| Crystal | Space group | Case | Functional | Remark | Result | measured |
|---|---|---|---|---|---|---|
| Sc2AsPSe8 | P1 | - | r²SCAN+D3(BJ) | doubtful | average high-frequency dielectric constant 10.24; direction-averaged n(0) 3.199 | - |
| TiAg2In4 | P4/mmm | - | HSE06 | - | volume per atom 21.3 Å^3/atom | - |
| RuAuZnSn | F-43m | - | OFR2 | - | DOS near E_F (about ±0.2 eV) 0.738 states/eV per atom; mean Fermi velocity ⟨v_F⟩ 4.609 10⁵ m/s | - |
| AgAuCdSiS4 | I-4 | - | mBJ | - | electron band mass 0.26 m_0 | - |
| antimonic sulfide (Sb2S5) | Fdd2 | - | GW (G₀W₀@PBEsol) | - | theoretical lowest direct band-gap energy E_dir 3.218 eV | - |
| Sr2LaNbO6 | C2/m | - | LDA | - | volume per atom 14.5 Å^3/atom | - |
| In3AlSbAs3 | Pmm2 | - | HSE06 | without LO-TO splitting | maximum zone-center phonon frequency (no LO-TO splitting) 332 cm-1 | - |
| dicalcium cuprate (Ca2CuO3) | Immm | biaxial ε_∥ = +1%, (100) plane | r2SCAN | - | volume per atom 12.6 Å^3/atom | unstrained Ca2CuO3 (Immm): volume = 12.56 Å³/atom (diffraction) |
| dilithium tungstate (Li2WO4) | Fd-3m | - | PET-MAD-S 1.6 (machine-learned potential) | - | isotropic average of the lattice thermal conductivity tensor at 300 K 1.812 W m-1 K-1; κ_l,avg (300 K, no isotope scattering) 1.829 W m-1 K-1 | - |
| Mg3HfTi2N6 | C2/m | - | PET-OMat-S (machine-learned potential) | - | incompressibility 195 GPa | - |
| MgCdZn3Te5 | R3m | - | SG4 | - | volume per atom 30.1 Å^3/atom | - |
| TeSO6 | R-3 | - | LDA | without LO-TO splitting | maximum zone-center phonon frequency (no LO-TO splitting) 809 cm-1 | - |
| In3GaP2As2 | Amm2 | - | HSE06 | - | theoretical lowest direct band-gap energy E_dir 0.779 eV | - |
| Mg2Sn2P3Sb | C2 | - | SG4 | - | volume per atom 26.6 Å^3/atom | - |
| YZrCd2 | P4/mmm | - | vdW-DF | - | DOS near E_F (about ±0.4 eV) 0.969 states/eV per atom | - |
| PdAg4Sn | C2/m | - | HSE06 | - | frequency of the lowest Γ-point optical mode (negative values denote imaginary frequencies) 68.69 cm-1 | - |
| CdAlB4 | Immm | - | PBEsol | - | frequency of the lowest Γ-point optical mode (negative values denote imaginary frequencies) 128.7 cm-1; electron-phonon coupling strength λ 0.392; electronic mean free path at T = 300 K 21.36 nm | - |
| Rh3Pt | Pm-3m | - | RPA@r²SCAN | - | E_form -0.01 eV/atom | - |
| HgZn3Se4 | P3m1 | - | PBEsol | - | theoretical E_g 0.20 eV | - |
| K2Al2Se3S | P1 | - | r2SCAN | - | average distance from Se to its 2 nearest neighbors 2.390 Å | - |
| orthorhombic iron ditelluride | - | under 3 GPa pressure | PBEsol | - | incompressibility 125 GPa | - |
| Y2SiSe | R-3m | - | r2SCAN | - | volume per atom 24.9 Å^3/atom | - |
| AlN | F-43m | +2% biaxial strain in the (001) plane, other dimensions held | evGW0@r²SCAN | - | theoretical E_g 5.07 eV | unstrained AlN (zinc blende, F-43m): band gap = 5.34 eV (indirect) |
| CsRb2InBr3Cl | Pm | biaxial ε_∥ = -0.8%, (001) plane | PBEsol | - | ΔE vs. the undeformed cell 0.246 meV/atom; average in-plane stress (σ_xx + σ_yy)/2 (tensile > 0) -0.126 GPa | - |